First-principles data

compound, space group, case, theory, result, experiment
rhombohedral Ga7AlP4As4, "R3m, #160", -, DFT-r2SCAN, length of lattice vector a 3.932 Å; c-axis length 77.05 Å, -
tetragonal Zr2Si2TeSe, "P4mm, #99", -, DFT-r2SCAN, length of lattice vector a 3.632 Å; c-axis length 9.508 Å, -
trigonal SrSnTeO6, "P312, #149", -, DFT-r2SCAN, length of lattice vector a 5.319 Å; c-axis length 5.366 Å, -
wurtzite-stannite Cu2HgGeS4, Pmn21, "Si substituting for Ge, 1 in 4", DFT-r2SCAN, length of lattice vector a 7.681 Å; b 6.520 Å; c-axis length 6.303 Å; average distance from the dopant site to its 4 nearest neighbors 2.153 Å; volumetric strain based on volume per atom -0.852 %, -
tetragonal GdAg2, "I4/mmm, #139", -, DFT-PBEsol, length of lattice vector a 3.688 Å; c-axis length 9.253 Å, "a = 3.728, c = 9.296 Å (MoSi2 type, X-ray diffraction)"
tetragonal LaFeCN, "P4/nmm, #129", "Ga replacing Fe, 1 in 8", DFT-r2SCAN, length of lattice vector a 3.642 Å; c-axis length 7.684 Å; average distance from the dopant site to its 4 nearest neighbors 2.288 Å; volumetric strain based on volume per atom 4.539 %, -
trigonal ordered PtS0.25Se1.75, "P3m1, #156", "Rh replacing Pt (site 4 of 4), 1 in 12", r2SCAN+D3(BJ), length of lattice vector a 3.712 Å; c-axis length 20.34 Å; average distance from the dopant site to its 6 nearest neighbors 2.481 Å; volumetric strain based on volume per atom -2.444 %, -
tetragonal nickel germanate (Ni2GeO4), "I4_1/amd, #141", "Pt replacing Ni, 1 in 8", DFT-r2SCAN, length of lattice vector a 5.913 Å; c-axis length 8.214 Å; average distance from the dopant site to its 6 nearest neighbors 2.223 Å; volumetric strain based on volume per atom 3.115 %, -
tetragonal TiV4Mo3, "P4/mmm, #123", -, DFT-r2SCAN, length of lattice vector a 4.331 Å; c-axis length 6.158 Å, -
tetradymite-type Sb2SeTe2, -, -, r2SCAN+D3(BJ), length of lattice vector a 4.194 Å; c-axis length 30.61 Å, "a = 4.188, c = 29.937 Å (302 K, diffraction)"
tetragonal ordered Ga0.4Al0.6N, "I-4m2, #119", "Pb replacing Al (site 1 of 2), 1 in 15", DFT-r2SCAN, length of lattice vector a 3.154 Å; c-axis length 22.29 Å; average distance from the dopant site to its 4 nearest neighbors 2.255 Å; volumetric strain based on volume per atom 2.696 %, -
monoclinic Ag2Al2S3Se, "C2, #5", -, DFT-r2SCAN, length of lattice vector a 11.93 Å; b 5.748 Å; c-axis length 5.849 Å, -